First-principles data

- RuCo₃Cu (R3m), (11-20) surface plane, 7.6 Å slab: PBEsol magnetic moment per atom 1.04 Bohr magnetons per atom
- In₂SnBr₂I₂ (C2/m), (110) surface plane, 12.4 Å slab: PBEsol surface energy per unit area 0.14 J m⁻²
- Al4SnSiSe2 (I-4): PBEsol computed VBM–CBM gap 0.82 eV
- Sn₂Si₃C₄Ge (Imm2): SevenNet-0 (machine-learned potential) E_form 0.25 eV/atom
- ScZr4Se8 (R-3m), neutral C interstitial, 26-atom cell, from the pure elements: LDA (remark: doubtful: it includes the strain energy of another functional's geometry) ΔEf 2.36 eV
- Pt₂Al₃ (P-3m1), (11-20) surface plane, 6.3 Å slab: PET-OMat-S (machine-learned potential) surface energy per unit area 1.30 J m⁻²
- Y2PdGe (Amm2), (010) surface, 3.9 Å film: HSE06 ionisation energy 2.13 eV
- Sn₂GeTeSe₃ (Cm): HISS+SOC (remark: doubtful: it relaxed to a cell whose proportions differ from the given one's by over 8%) cell volume per atom 28.2 Å³/atom
- SrAl₄O₇ (C2/c), tantalum replacing aluminum (site 2 of 2), 1-in-8 replacement: HSE06 computed maximum bandgap in the neighbourhood of the Fermi energy 3.515 eV, computed ε(lowest unoccupied) − ε(highest occupied) 2.244 eV [expt.: SrAl4O7 (C2/c): optical gap = 5.11 eV (powder, doped with 15% Dy3+, combustion synthesis, UV absorption)]
- Rh₄AlGa₃Ge₂ (Cm): PET-OMat-S (machine-learned potential) cell volume per atom 16.0 Å³/atom
- HgAsP (R3m), (11-20) surface plane, 20.3 Å slab: LDA (remark: doubtful: it includes the strain energy of another functional's geometry) surface energy per unit area 0.65 J m⁻²
- Ba₂LaTaO₆ (C2/m), lead replacing tantalum, 1-in-4 replacement: MS1 total magnetic moment per cell 1.002 μB, largest local spin magnetic moment μ_spin 0.152 μB
- BaI₄ (P-1): optB88-vdW (remark: doubtful) electron effective mass m* 1.73 m_e
- rock-salt PbSe, hafnium replacing lead, 1-in-16 replacement: HSE06 computed maximum bandgap in the neighbourhood of the Fermi energy 1.115 eV, computed ε(lowest unoccupied) − ε(highest occupied) 0.000 eV [expt.: undoped PbSe (Fm-3m): band gap = 0.27 eV (powder, diffuse reflectance)]
- CdPSe2S (C2/m), sheet, 2 layers: rVV10 computed Eg (direct) 1.472 eV
- RbCaSb, (100)-oriented film, ≈11 Å thick, Ca → Mg substitution at the outermost Ca sites: HSE06 computed VBM–CBM gap 1.52 eV
- Au₃Ag₂In₃ (P6₃/mcm): WC computed VBM–CBM gap 0.00 eV
- Ti₂TaW₂Mo₄ (C2/m), (100) surface plane, 12.7 Å slab: HSE06 (remark: doubtful: it includes the strain energy of another functional's geometry) surface energy per unit area 3.27 J m⁻²
- Cu₂MnSiSe₄ (I-42m), neutral interstitial lithium atom, calculated in a cell of 32 atoms: r2SCAN+rVV10 total magnetic moment per cell 19.07 μB, largest local spin magnetic moment μ_spin 4.315 μB
- CaSn3GeO9 (C2): MACE-MPA-0 (machine-learned potential) cell volume per atom 14.8 Å³/atom
- ZrPd₅Ga (P4/mmm), neutral zirconium vacancy, pure-element reservoirs, 28-atom supercell: PBEsol ΔEf 5.76 eV
- Al₂AsSb (Pm): MACE-MPA-0 (machine-learned potential) GH 27.24 GPa, Young's modulus E in the Hill approximation 71.07 GPa, VRH Poisson's ratio 0.304, calculated Vickers hardness (empirical relation) 4.113 GPa
- BaTeS₃ (Pnma): r2SCAN photon energy at which the absorption coefficient reaches 10 μm⁻¹ 2.498 eV, power reflection coefficient at 589 nm 28.59 %, 589 nm refractive index 3.298, imaginary part of the refractive index at 589 nm 0.000, 193 nm refractive index 2.270, imaginary part of the refractive index at 193 nm 1.665
- In7GeN6As2 (Pmm2), far pair: HSE06 (remark: doubtful: it includes the strain energy of another functional's geometry) defect–defect interaction energy (negative if attractive) 0.338 eV
- HfTeSe4, Y substituting for Hf in a sheet, 16.7% Y: TASK (remark: doubtful) work function 6.07 eV
- RbScTe2 (P63/mmc), (11-20) surface, 4.3 Å film: PBEsol surface energy per unit area 0.27 J m⁻²
- Au₈In₂Ge (Immm): PET-MAD-S 1.6 (machine-learned potential) frequency of the lowest Γ-point optical mode (negative values denote imaginary frequencies) 29.74 cm^-1
- Sc₁₆SeS (P-62m): PBEsol cell volume per atom 22.1 Å³/atom
- NiGeP3 (Cc): PBEsol E_form -0.28 eV/atom
- Rh₄Ni₃Ge (I4/mmm): PBEsol density of electronic states g(E) within roughly 0.4 eV on either side of the Fermi level 1.376 states/eV per atom, spin polarization near the Fermi level -7.84 %, largest local spin magnetic moment μ_spin 0.462 μB
- La₅Ru₂Zn (Fmmm), neutral zinc vacancy, pure-element reservoirs, 32-atom supercell: MACE-MPA-0 (machine-learned potential) ΔEf 1.05 eV
- MoCo₂Al (Fm-3m): EAM (force field) GH 34.34 GPa, Young's modulus E in the Hill approximation 95.11 GPa, C11 153.3 GPa, C12 129.4 GPa, C44 67.24 GPa, VRH Poisson's ratio 0.385